Simulation summary

crystal, space group, functional, volume [Å³/atom], lab value
rhombohedral Hf6Al7, "R-3m, #166", DFT (r2SCAN), 18.2, -
monoclinic Hg2As3F, "C2/c, #15", r2SCAN+rVV10, 23.2, -
rhombohedral Mg2Ti2C, "R-3m, #166", DFT (r2SCAN), 16.7, -
tetragonal AcSnBr, "P4/nmm, #129", r2SCAN+rVV10, 31.6, -
NaLiAg2Te2, Pmc21, r2SCAN+rVV10, 23.6, -
rhombohedral Mo6Be2C7, "R-3m, #166", DFT (r2SCAN), 9.6, -
orthorhombic Cu2MgGeSe4, "Pmn21, #31", r2SCAN+rVV10, 22.3, -
orthorhombic Ba2CdAs2, "Cmc21, #36", r2SCAN+rVV10, 32.3, "volume = 32.18 Å³/atom (150 K, diffraction)"